Computed values

Compound & Symmetry & Case & Theory & Remark & Result & measured \\
\hline
Ti$_{2}$Pt$_{9}$In & No. 123 & neutral platinum vacancy (site 4 of 4), vs. pure elements, 24 atoms/cell & HSE & doubtful: it includes the strain energy of another functional's geometry & formation energy 1.8 eV & - \\
LaPSe & Pnma & (110) surface, 10.3 Å film & r²SCAN & - & ionization potential 3.9 eV & - \\
LiBi4Nb3O14 & C2/c & neutral Bi vacancy (7-fold site), 44-atom cell, from the pure elements & MACE-MPA-0 (machine-learned potential) & - & formation energy 5.0 eV & - \\
Ta4CuTe4Se4 & I-4m2 & Nb substituting for Ta, 1 in 8 & optPBE-vdW & - & substitution energy -0.3 eV & - \\
ScInCrF6 & C2 & (100) surface, 5.8 Å film & HSE & - & largest spin moment on one atom 3.299 μB & - \\
ScTaGa & No. 129 & - & r²SCAN & - & formation energy -0.5 eV per atom & - \\
Sc$_{6}$Te$_{3}$SeS$_{2}$ & No. 12 & chlorine on the sulfur site, dopant: Cl, 16.7% & GGA-PBEsol & - & density of states within about 0.4 eV of the Fermi level 0.473 states/eV per atom & - \\
Mg4La2PtCu & Amm2 & neutral La vacancy (next to 10 Mg and 3 Pt), 32-atom cell & M11-L & - & density of states within about 0.4 eV of the Fermi level 0.495 states/eV per atom & - \\
Mn$_{3}$Pt$_{2}$Ni$_{5}$ & No. 47 & (110) surface plane, 6.3 Å thick film & HSE03 & - & theoretical band gap 0.0 eV & - \\
Ti6In2O & Fm-3m & (111) surface, 14.3 Å film & r²SCAN & - & work function 4.4 eV & - \\
InAl$_{3}$As$_{3}$Sb & No. 160 & (11$\bar{2}$0) surface plane, 4.2 Å thick film & HSE & - & surface energy 0.5 J/m² & - \\
YNiAl3 & Pnma & (001) surface, 21.1 Å film & HSE & - & theoretical band gap 0.0 eV & - \\
Ti$_{4}$MoBi & No. 12 & - & MS-B86bl & - & density of states within about 0.2 eV of the Fermi level 0.640 states/eV per atom & - \\
Ti4TaW13 & Cm & far pair & r²SCAN & doubtful: the reference from which the result counts may be unsound & interaction energy of the pair (negative for attraction) 0.048 eV & - \\
Y6In2O & Fm-3m & neutral Y vacancy, 36-atom cell & LDA & - & density of states within about 0.4 eV of the Fermi level 0.876 states/eV per atom & - \\
w-BN & P63mc & Cu substituting for B, 1 in 24 & HSE & - & theoretical widest gap near the Fermi level 4.620 eV; theoretical gap between filled and empty levels 0.951 eV; net spin moment of the cell 2 μB; largest spin moment on one atom 0.821 μB & undoped BN (P63/mmc): optical gap = 5.96 eV (deep-UV photoluminescence) \\
chalcopyrite AgInS2 & I-42d & Hg substituting for In, 1 in 10 & MS2 & doubtful: it includes the strain energy of another functional's geometry & substitution energy 2.0 eV & - \\
Ag$_{3}$Cu$_{4}$ & No. 139 & - & r²SCAN & - & volume 14 Å³ per atom & - \\
PdAu$_{5}$Cu$_{8}$ & No. 65 & - & SevenNet-0 (machine-learned potential) & doubtful: the cell and its end members may not have kept one structure & energy of mixing from Au3Cu4 and Pd3Cu4 in the I4/mmm structure -24.39 meV/atom & - \\
SrBiO$_{2}$Br & No. 11 & - & HSEsol & - & theoretical smallest direct gap 4.889 eV & - \\
Nb$_{4}$CoRh$_{3}$ & No. 42 & - & mBEEF & doubtful: it includes the strain energy of another functional's geometry & formation energy -0.3 eV per atom & - \\
Ta$_{3}$Nb$_{3}$S$_{8}$ & No. 6 & - & r²SCAN & - & volume 19 Å³ per atom & - \\
Y$_{5}$Bi$_{4}$S & No. 87 & (110) surface plane, 6.8 Å thick film & LDA & - & theoretical band gap 0.0 eV & - \\
Rh$_{2}$Sn$_{3}$Pb & No. 42 & - & OFR2 & - & theoretical band gap 0.0 eV & - \\